Compound, Symmetry, System, Theory, Remark, Result, expt.
YPd2Al3, P6/mmm, -, GGA-PBEsol, -, bulk modulus 124 GPa, -
Cd2Sn2AsP2Sb, C2, -, GGA-PBEsol, -, volume 28 Å³ per atom, -
Pd2Si, R-3m, -, GGA-PBEsol, -, density of states within about 0.2 eV of the Fermi level 0.241 states/eV per atom; shear modulus (Hill average) 62.29 GPa; Young's modulus (Hill average) 167.4 GPa; Drude plasma energy (mean over directions) 6.026 eV; Drude plasma energy (in the basal plane) 6.246 eV; Drude plasma energy (along c) 5.560 eV, Pd2Si (P-62m): plasma energy 2.8 eV (Drude fit to optical constants)
SrMg5, P6/mmm, -, MACE-MPA-0 (machine-learned potential), without LO-TO splitting, highest zone-center phonon frequency 230 cm⁻¹, -
Pd3In, Pm-3m, -1% uniaxial strain along [001], GGA-PBEsol, -, "density of states within about 0.2 eV of the Fermi level 0.826 states/eV per atom; mean Fermi velocity 3.512 10⁵ m/s; energy relative to the unstrained cell 0.267 meV/atom; uniaxial stress, positive in tension -0.564 GPa", -
CaAg2GeS4, I222, +0.75% uniaxial strain along [100], GW (G0W0 from HSE06), -, theoretical band gap 1.6 eV, -
ZrRhAs, F-43m, -, DFT-LDA, without LO-TO splitting, highest zone-center phonon frequency 233 cm⁻¹, -
NbWGe2Si2, P4mm, -, GGA-PBEsol, -, lowest optical phonon at the zone centre (negative if imaginary) 141.0 cm⁻¹; resistivity from phonons at 300 K (in the basal plane) 13.00 μΩ cm; resistivity from phonons at 300 K (along c) 49.26 μΩ cm; electron-phonon coupling constant λ 0.189; electrons' mean free path at 300 K 13.10 nm, -